crystal & symmetry & case & theory & remark & result & measured \\
\hline
LiAgTaNbO6 & R3 & - & PBEsol & - & computed minimum direct energy gap 2.088 eV & - \\
TiVSiGe & Pm & +0.8% (010) biaxial strain & PBEsol & - & volume per atom 14 A^3/atom & - \\
hexagonal close-packed Li & - & +5.4% shear, axes [11-20] and [1-100] & MEAM (force field) & - & strain energy per atom 0.842 meV/atom; τ_shear 0.233 GPa & - \\
SrAgBi & P6_3/mmc & - & PBEsol & - & volume per atom 29 A^3/atom & volume = 29.10 Å³/atom (diffraction) \\
CsRbGe2I6 & P4/mmm & - & HSE06@PBE & - & computed minimum direct energy gap 0.688 eV & - \\
La3Ti2N3O4 & Immm & - & PBE & - & volume per atom 13 A^3/atom & - \\
Pt2BeAg & Fm-3m & - & PBE & doubtful & electronic DOS in a window of about ±0.2 eV centered on the Fermi energy 0.177 states/eV per atom & - \\
VCrO3 & R32 & - & PBE & not the ground state & highest spin moment of any atom 2.495 Bohr magnetons & - \\
Sr2Mn2ZnSn3 & I4mm & - & PBEsol & - & theoretical density 5.699 g/cm3; average distance from each atom to its closest neighbor 2.835 Å; a-axis length 4.221 Å; cell length c 23.11 Å; average Sn-site bond length (first coordination sphere) 3.150 Å & - \\
AgCuBr2 & P-4m2 & - & vdW-DF-cx & without LO-TO splitting & highest Γ-point phonon frequency 164 cm^-1 & - \\
hcp Tc & P63/mmc & +1.2% uniaxial strain along [1-100] & WC+SOC & - & electronic DOS in a window of about ±0.2 eV centered on the Fermi energy 0.980 states/eV per atom; average vF 5.022 10⁵ m/s & - \\
Sn3Si & P3m1 & -2% biaxial strain in the (0001) plane & GFN1-xTB (tight binding) & - & volume per atom 30 A^3/atom & - \\
Ba3Lu2S6 & I4/mmm & - & PBEsol & - & CBM effective mass 0.88 mₑ & - \\
K2PbSnBr6 & P4/mmm & pressure: 1 GPa & PBE & - & volume per atom 40 A^3/atom & - \\
NbMoN2 & P-6m2 & - & SevenNet-0 (machine-learned potential) & - & volume per atom 11 A^3/atom & - \\
Sc6CdB2Sb & P4/mmm & - & PET-OMAD-S (machine-learned potential) & - & ΔHf -0.5 eV atom⁻¹ & - \\
Ga4AlIn3P8 & R3m & - & LDA & - & computed Eg 1.0 eV & - \\
MoCo9 & P-6m2 & -0.8% (0001) biaxial strain & PBEsol & - & out-of-plane strain ε⊥ for the (0001) orientation 0.497 % & - \\
Mg3Pd3As4 & P-43m & - & PBEsol & - & volume per atom 21 A^3/atom & - \\
CdZnSSe & P3m1 & -2.4% biaxial strain in the (0001) plane & PBE+D3(BJ) & - & strain energy per atom 9.397 meV/atom; average in-plane normal stress (+ tensile, − compressive) -2.674 GPa & - \\
Sc2BiAlO6 & R3 & uniaxially strained by -2% along [0001] & PBEsol & - & strain energy per atom 2.502 meV/atom; uniaxial tensile stress (negative in compression) -3.270 GPa & - \\
In3AlSbAs3 & P3m1 & - & PBE+D3(BJ) & - & volume per atom 29 A^3/atom & - \\
C & R-3m & initial space group R-3m, form 1 & rev-vdW-DF2 & doubtful: the cell is unstable against strain in DFT & C11 1026 GPa; C12 184.9 GPa; C13 -4.71 GPa; C33 37.89 GPa; C44 -33.27 GPa & - \\
GeSi7 & I-42m & - & PET-MAD-S 1.6 (machine-learned potential) & - & B0 85 GPa & - \\